Calculated properties

Calculations on AlAgSTe (I212121) with PET-MAD-S 1.6 (machine-learned potential) yield a volume per atom of 25.6 A^3/atom.

Calculations on Ag2PbSnS2Se2 (C2) with TPSS yield a volume per atom of 25.9 A^3/atom.

With DFT (PBEsol), we obtain for Li2PdF3Br (Amm2) a volume per atom of 14.0 A^3/atom.

Calculations on K3GeSe3 (C2/m) ((010) in-plane biaxial strain of -3.6%) with DFT (PBEsol) yield a volume per atom of 29.5 A^3/atom.

Calculations on Sr3Sc2O6 (strontium scandium oxide) (I4/mmm) ((001) in-plane biaxial strain of +2.4%) with rigid-ion Morse (force field) yield a volume per atom of 16.0 A^3/atom.

Calculations on Sc3AlN4 (scandium aluminum nitride) (I4/mmm) ((001) in-plane biaxial strain of -0.5%) with HSE06 hybrid DFT yield a volume per atom of 10.6 A^3/atom.

Calculations on antiperovskite Mg3NAs with TM yield a volume per atom of 14.7 A^3/atom.

With HSE06 hybrid DFT, we obtain for RhPdNi2Ge2 (rhodium palladium nickel germanide) (P4mm) a volume per atom of 13.0 A^3/atom.

As measured, TiAl2 (Cmmm) has a volume of 16.09 Å³/atom (diffraction). Calculations on TiAl2 (P6/mmm) with DFT (PBEsol) yield a volume per atom of 15.8 A^3/atom.

With optB88-vdW, we obtain for NbTaGe2Si2 (C2/m) a volume per atom of 16.0 A^3/atom.

Calculations on TeS3 (R-3c) with PET-OMat-S (machine-learned potential) yield a volume per atom of 21.9 A^3/atom.

With r2SCAN meta-GGA, we obtain for GaAlN2 (P2/m) a volume per atom of 8.8 A^3/atom.

With DFT (PBEsol), we obtain for MoAgGa2 intermetallic (P4/mmm) a volume per atom of 15.1 A^3/atom.

Calculations on Mg4IrCu intermetallic (I422) with DFT-LDA yield a volume per atom of 17.2 A^3/atom.

With DFT-LDA, we obtain for LuHBrI (P63mc) a volume per atom of 21.6 A^3/atom.

Calculations on Mo2S2SeTe (Cm) ((100) in-plane biaxial strain of +2%) with r2SCAN+D3(BJ) yield a volume per atom of 20.7 A^3/atom.

Calculations on Sn5S2Se2Te (R3m) (+2.4% biaxial strain in the (10-10) plane) with r2SCAN meta-GGA yield a volume per atom of 28.5 A^3/atom.

With DFT (PBEsol), we obtain for MoAs (P4/nmm) a volume per atom of 15.3 A^3/atom.

Calculations on molybdenum diphosphide (MoP2) (Cmc21) with r2SCAN-L yield a volume per atom of 14.9 A^3/atom.

Calculations on InAl3AsSb3 (Cm) (+3% biaxial strain in the (001) plane) with SevenNet-0 (machine-learned potential) yield a volume per atom of 30.5 A^3/atom.

With SevenNet-0 (machine-learned potential), we obtain for Y4HfZr3Sb4 (yttrium hafnium zirconium antimonide) (C2/m) a volume per atom of 25.4 A^3/atom.

With DFT (PBEsol), we obtain for La4In3Ga intermetallic (R-3m) a volume per atom of 28.5 A^3/atom.

With PET-MAD-S 1.6 (machine-learned potential), we obtain for Mg2CdSc6In3 intermetallic (C2/m) ((100) in-plane biaxial strain of -1.2%) a volume per atom of 22.0 A^3/atom.

Calculations on SnPbGe3Si3 (Pm) (+2% biaxial strain in the (001) plane) with PET-OMAD-S (machine-learned potential) yield a volume per atom of 25.4 A^3/atom.